Computed values

Q: What does vdW-DF-cx give for rhombohedral CuInF₄ (R3̄m)?
A: The average volume per atom is 12.6 A^3/atom.

Task: estimate the LDA (VWN) result for trigonal MoIr (P3̄m1) (keeping the RuIr lattice).
Answer: N(E) within ~0.2 eV of EF 0.819 states/eV per atom and average band velocity magnitude at EF 4.817 10⁵ m/s

Q: What does PET-OMat-S (machine-learned potential) give for cubic SrCaHfBiO₆ (F4̄3m)?
A: The lowest optical-branch frequency at the BZ center (negative for an imaginary mode) is -216.8 cm-1.

Q: What does MACE-MPA-0 (machine-learned potential) give for tetragonal ZrTaB₂ (P4/mmm)?
A: The E_f is -0.52 eV per atom.

Task: estimate the r²SCAN result for orthorhombic GaBAsSb (Pmm2) (remark: doubtful).
Answer: N(E) within ~0.2 eV of EF 0.032 states/eV per atom

Q: What does SevenNet-0+D3(BJ) (machine-learned potential) give for rhombohedral Sc₂Sb₂SeTe₅ (R3m) (remark: without LO-TO splitting)?
A: The highest optical phonon frequency at Γ is 219 cm-1.

Q: What does HSE06+D3(BJ)-ATM give for tetragonal LaYAl₂O₆ (I4̄2m) (pressurized to 1.5 GPa)?
A: The calculated smallest valence-to-conduction band gap at the same k-point is 5.160 eV.

Q: What does r²SCAN give for rhombohedral SbBPAs (R3m) (keeping the TlBPAs lattice)?
A: The calculated bandgap is 0.00 eV.

Task: estimate the PET-OMat-S+D3(BJ) (machine-learned potential) result for rhombohedral Bi₂Se₃ (R3̄m).
Answer: incompressibility 39 GPa
Measurements on it find a bulk modulus of 53 GPa (rhombohedral tetradymite, 300 K, high-pressure powder XRD).

Q: What does GGA-PBEsol give for cubic ZrPtGe (F4̄3m)?
A: The lowest optical-branch frequency at the BZ center (negative for an imaginary mode) is 177.2 cm-1, the average high-frequency dielectric constant is 17.29, the n∞ (orientational average) is 4.158 and the birefringence (ne − no) is 0.000.

Task: estimate the PW91 result for orthorhombic ordered Ta₀.₁₂₅Nb₀.₈₇₅N (Pmm2) ([010] axis strained uniaxially by +4.5%).
Answer: N(E) within ~0.4 eV of EF 0.188 states/eV per atom

Task: estimate the GGA-PBE result for alpha-Si₃N₄ (P31c) (under +3% shear between [11̄00] and [0001]).
Answer: strain energy per atom 3.750 meV/atom and shearing stress 3.747 GPa

Task: estimate the GGA-PBEsol result for Nb2S5 (Pmmn).
Answer: E_f -0.66 eV per atom

Q: What does r²SCAN+D4 give for Mg2CdZn3O6 (P3m1) (-2.4% biaxial strain in the (11-20) plane)?
A: The mh* (harmonic average over directions) is 1.169 m_e.

Q: What does LDA give for InGaS2 (R3m) (on the lattice of InGaSe2)?
A: The lowest optical-branch frequency at the BZ center (negative for an imaginary mode) is 54.51 cm-1.

Task: estimate the PET-OMat-S (machine-learned potential) result for S (P3121).
Answer: incompressibility 6 GPa
Measurements on S (orthorhombic, Fddd) find a bulk modulus of 7.7 GPa.

Q: What does GGA-PBE give for rhombohedral Sc₂AlBiO₆ (R3)?
A: The average volume per atom is 12.2 A^3/atom.

Q: What does r²SCAN give for 15R-SiC (R3m) (+1% biaxial strain in the (0001) plane)?
A: The lowest optical-branch frequency at the BZ center (negative for an imaginary mode) is 170.4 cm-1, the average high-frequency dielectric constant is 6.657, the n∞ (orientational average) is 2.580 and the birefringence (ne − no) is 0.026.
Experiment gives SiC (15-layer polytype, R3m) a size of the birefringence of 0.0474 (doped, at 584 nm, interference fringes in a prism). Experiment gives unstrained SiC (15R, R3m) an electronic permittivity of 6.52 (in the basal plane, 300 K) and a refractive index of 2.65 (in the basal plane).

Q: What does GGA-PBEsol give for tetragonal BaPd₂Sb₂ (P4/mmm) ((001) biaxial strain, ε = -2%)?
A: The lowest optical-branch frequency at the BZ center (negative for an imaginary mode) is 54.60 cm-1.

Q: What does LDA give for SiGe3O8 (C2)?
A: The effective mass of electrons is 0.52 m_e.

Q: What does PET-OMat-S (machine-learned potential) give for Mn3Co6In2Sb (P-3m1)?
A: The G_Hill is 75.09 GPa, the polycrystalline Young's modulus (Hill) is 194.0 GPa, the single-crystal elastic constant C11 is 274.8 GPa, the single-crystal elastic constant C12 is 105.8 GPa, the single-crystal elastic constant C13 is 85.92 GPa and the single-crystal elastic constant C33 is 292.7 GPa.

Task: estimate the LDA result for tetragonal K₅Sr₂As₃ (I4/mmm).
Answer: effective mass of electrons 0.14 m_e

Task: estimate the PBE+D3(BJ) result for monoclinic ordered WSe₁.₇₅Te₀.₂₅ (Cm) (+1.6% axial strain along [010] at fixed cross-section) (remark: doubtful).
Answer: effective mass of electrons 0.50 m_e

Task: estimate the optB88-vdW result for tetragonal CuSn₂ZnO₄ (P4mm).
Answer: N(E) within ~0.2 eV of EF 0.244 states/eV per atom